Calculated properties

Task: estimate the DFT (PBEsol) result for a neutral vacant Se site (Va_{Se}) in BaSe (space group I4/mmm) (32-atom simulation cell, -0.75% equibiaxial strain parallel to (001)).
Answer: mean radial displacement of the defect's first coordination shell (positive outward) 0.062 Å and displacement d_max of the most displaced host atom 0.072 Å

Q: What does HSE06+D3(BJ) give for the (100) surface of Li2VAlO4 (space group Pmmn) (10.1 Å film)?
A: The calculated band gap is 2.99 eV.

Task: estimate the DFT (PBE) result for the (11-20) AlGaN2 surface (space group P3m1) (7.9 Å thick film).
Answer: VBM depth below vacuum 5.70 eV

Q: What does r2SCAN meta-GGA give for a neutral P interstitial in WP (space group P-6m2) (36-atom cell, P-rich)?
A: The ΔEf is 5.66 eV.

Q: What does PET-OMat-S (machine-learned potential) give for the (100) ScVGe2 surface (space group Pmn2_1) (3.7 Å thick film)?
A: The specific surface energy is 1.20 J/m2.

Task: estimate the DFT (PBE) result for the (110) surface of SiO2 (space group I-4) (18.8 Å film).
Answer: calculated lowest direct band-gap energy E_dir 3.789 eV
Experiment gives bulk SiO2 (P42/mnm) an optical gap of 8.75 eV (single crystal, 290 K, optical absorption threshold).

Q: What does DFT-LDA give for the (001) surface of rutile TiO2 (space group P42/mnm) (5.8 Å film)?
A: The mean nearest-neighbour (NN) spacing is 1.778 Å, the film thickness (nucleus to nucleus) is 4.575 Å and the smallest interatomic separation is 1.757 Å.

Task: estimate the PW91 result for the (111) surface of antifluorite Li2S (space group Fm-3m) (6.6 Å film) (remark: doubtful: it includes the strain energy of another functional's geometry).
Answer: specific surface energy 0.34 J/m2